{"compound": "Al4TeSe2S", "space_group": "No. 156", "method": "PET-MAD-S 1.6+D3(BJ) (machine-learned potential)", "c44 [GPa]": 7.94}
{"compound": "Hg2Zn2S3Se", "space_group": "No. 156", "method": "RPBE", "remark": "without LO-TO splitting", "highest phonon wavenumber at q = 0 (without LO–TO splitting) [cm-1]": 308}
{"compound": "Mg2CdO3", "space_group": "No. 12", "system": "+0.75% biaxial strain in the (100) plane", "method": "DFT-PBEsol", "maximum first-shell Cd–neighbour separation r_max [Å]": 2.347, "lattice strain Δd/d_0 of the (100) planes [%]": -0.621}
{"compound": "L12 Zr3Al", "method": "EAM (force field)", "polycrystalline P-wave velocity [km/s]": 4.545, "aggregate shear-wave velocity V_S [km/s]": 2.015, "Debye temperature from elastic constants [K]": 240.3}
{"compound": "InGaN2", "space_group": "No. 31", "system": "+2% biaxial strain in the (001) plane, other dimensions held", "method": "DFT-PBE", "E(ε) − E(0) [meV/atom]": 11.24, "average in-plane stress (σ_xx + σ_yy)/2 (tensile > 0) [GPa]": 6.412}
{"compound": "BaSrF2Cl2", "space_group": "No. 74", "system": "-1% uniaxial strain along [010]", "method": "DFT-PBE", "maximum first-shell Ba–neighbour separation r_max [Å]": 2.673, "⟨ε_⊥⟩ [%]": 0.326}
{"compound": "Ce2Al2GeSi", "space_group": "No. 44", "system": "+2% uniaxial strain along [001]", "method": "DFT-PBE", "remark": "doubtful", "density of states N(E) averaged over approximately E_F ± 0.2 eV [states/eV per atom]": 2.247}
{"compound": "Sb4S4BrI3", "space_group": "Pm", "system": "+1% uniaxial strain along [001]", "method": "PBE+D3(BJ)", "calculated smallest direct gap [eV]": 1.506}
{"compound": "Fe2AsBr", "space_group": "No. 187", "system": "spins ferromagnetic", "method": "DFT-PBEsol", "average volume per atom [Å^3/atom]": 16.6}
{"compound": "WMoS3Se", "space_group": "No. 156", "system": "-1.5% biaxial strain in the (0001) plane", "method": "PBE+D3(BJ)", "lattice strain Δd/d_0 of the (0001) planes [%]": 0.519}
{"compound": "SnSeTe", "system": "two-dimensional (2D) nanosheet", "method": "DFT-PBEsol", "remark": "doubtful", "electron work function [eV]": 5.29}
{"compound": "beta-silver telluride", "method": "MACE-MPA-0 (machine-learned potential)", "enthalpy of formation [eV/atom]": -0.08, "experiment": "formation enthalpy -36 kJ/mol (monoclinic, 298 K)"}
{"compound": "Fe3Ir6GeSi2", "space_group": "P-3m1", "method": "DFT-PBEsol", "spin polarization near the Fermi level [%]": -47.40, "highest spin magnetic moment among all atomic sites [μ_B]": 2.885}
{"compound": "Hf2ZrC3", "space_group": "I4/mmm", "system": "on the lattice of Hf2TiC3", "method": "DFT-PBEsol", "remark": "without LO-TO splitting", "highest phonon wavenumber at q = 0 (without LO–TO splitting) [cm-1]": 674}
{"compound": "HfTi3O8", "space_group": "Cm", "system": "-1.5% biaxial strain in the (100) plane", "method": "PW91", "remark": "doubtful", "electron effective mass m* [mₑ]": 2.16}
{"compound": "In4YSc3N8", "space_group": "P3m1", "method": "DFT-HSE06", "calculated smallest direct gap [eV]": 1.950}
{"compound": "Pt3Fe", "space_group": "Pm-3m", "system": "on the lattice of Ni3Fe", "method": "DFT-PBEsol", "net magnetization [Bohr magnetons per atom]": 0.79, "experiment": "unstrained Fe0.25Pt0.75 (alloy, Fm-3m): saturation moment per atom 0.94 μB (4.2 K, magnetization)"}
{"compound": "CoNiPAs", "space_group": "No. 25", "system": "at 16 GPa", "method": "DFT (LDA)", "density of states N(E) averaged over approximately E_F ± 0.2 eV [states/eV per atom]": 0.547}
{"compound": "Ag5CuSn2", "space_group": "No. 25", "method": "DFT-PBEsol", "density of states N(E) averaged over approximately E_F ± 0.2 eV [states/eV per atom]": 0.282}
{"compound": "K3HI2", "space_group": "No. 123", "system": "on the lattice of Rb3HI2", "method": "r²SCAN+D3(BJ)", "calculated smallest direct gap [eV]": 3.912}
{"compound": "Cu2GaAlO4", "space_group": "P-3m1", "system": "+2% uniaxial strain along [0001]", "method": "DFT-PBEsol", "average volume per atom [Å^3/atom]": 10.5}
{"compound": "TlGaTe2", "space_group": "R-3m", "method": "DFT-PBEsol", "density of states N(E) averaged over approximately E_F ± 0.2 eV [states/eV per atom]": 0.352}
{"compound": "PbCl2 (lead chloride)", "space_group": "No. 225", "system": "-1.5% uniaxial strain along [110]", "method": "DFT-PBEsol", "calculated E_gap [eV]": 3.23, "experiment": "unstrained PbCl2 (orthorhombic, Pnma): band gap 4.86 eV (5 K, from n=1 and n=2 excitons, assumed hydrogenic, exciton series)"}
{"compound": "W3MoO12", "space_group": "No. 25", "method": "DFT-r2SCAN", "average volume per atom [Å^3/atom]": 14.0}